Simulation summary

F4 Sb1 (P1)
functional: rev-vdW-DF2
calculated smallest direct gap: 4.065 eV

C16H11BrO (P21/c), at 3 GPa
functional: HISS
calculated smallest direct gap: 2.677 eV

Ba2 O6 Sn1 Zr1 (P4/mmm)
functional: GW (G0W0 from PBEsol)
calculated smallest direct gap: 5.338 eV
experiment: BaZr0.5Sn0.5O3 (alloy, Pm-3m): band gap = 4.2 eV (UV-vis diffuse reflectance at room temperature)

Pt1 S3 Se3 Sn2 (P3m1)
functional: SCAN0
calculated smallest direct gap: 2.805 eV

Ge4 Li2 O9 (Pca21)
functional: HISS
calculated smallest direct gap: 6.185 eV

C17H10N5O8Se4 (P-1), on the lattice of C17H10N5O8S4
functional: r2SCAN+D3(BJ)
calculated smallest direct gap: 0.943 eV

C6H16O14 (P-1)
functional: DFT-r2SCAN
calculated smallest direct gap: 5.898 eV

C12H8N2O4 (P-1)
functional: MS0
calculated smallest direct gap: 2.933 eV

GaAlPAs (Pmm2), +2.25% biaxial strain in the (100) plane, other dimensions held
functional: TASK
calculated smallest direct gap: 2.239 eV

C1 F4 (Fdd2)
functional: HSE06+D3
calculated smallest direct gap: 11.74 eV

Cd2 Ge1 Se4 (Aem2)
functional: DFT-HSE06
calculated smallest direct gap: 0.635 eV

AgC5N6H3 (P21/c), +1.2% uniaxial strain along [001]
functional: r2SCAN+rVV10+SOC
calculated smallest direct gap: 1.875 eV

InAlAs2 (P3m1)
functional: DFT-HSE06
calculated smallest direct gap: 1.374 eV
directionally averaged hole effective mass (harmonic mean): 0.202 m_0

cotunnite HfO2 (Pnma), -3% biaxial strain in the (001) plane
functional: DFT-HSE06
calculated smallest direct gap: 4.838 eV
experiment: unstrained HfO2 (phase not stated): smallest direct gap = 5.9 eV

I3 Sb1 (P-31m)
functional: r2SCAN+rVV10
calculated smallest direct gap: 1.997 eV
experiment: I3 Sb1 (R-3): band gap = 2.2 eV

BaAs2O4 (R-3m)
functional: r2SCAN+D3(BJ)
calculated smallest direct gap: 3.037 eV

Ge3 O8 Sn5 (I4mm)
functional: DFT-HSE06
calculated smallest direct gap: 1.121 eV
median energy of optical transitions: 5.235 eV

Ge1 Sc2 Te4 (I-4), on the lattice of GeIn2Te4
functional: revTPSS
calculated smallest direct gap: 1.067 eV

Sr3Ca3HfO8 (C2/m), +2% uniaxial strain along [001]
functional: DFT-HSE06
calculated smallest direct gap: 5.437 eV
strain energy: 2.789 meV per atom
axial stress under uniaxial loading (tensile positive): 2.916 GPa

Ag2 F5 O1 P1 (Imm2), on the lattice of Ag2AsOF5
functional: DFT-HSE06
calculated smallest direct gap: 3.719 eV

Mg2 O3 Sn1 (P2/m)
functional: DFT-HSE06
calculated smallest direct gap: 0.453 eV
median energy of optical transitions: 3.347 eV

C28H15N5 (P-1), at 1 GPa
functional: HSE06+D3(BJ)
remark: doubtful
calculated smallest direct gap: 0.419 eV

In3Al2P5 (R3m), -2% biaxial strain in the (11-20) plane
functional: DFT-HSE06
calculated smallest direct gap: 2.111 eV
experiment: In3Al2P5 (alloy, P63mc): band gap = 2.23 eV (nanostructure, 300 K, photoluminescence)

C3 Si2 Ti1 (Cmc21)
functional: DFT-HSE06
calculated smallest direct gap: 2.341 eV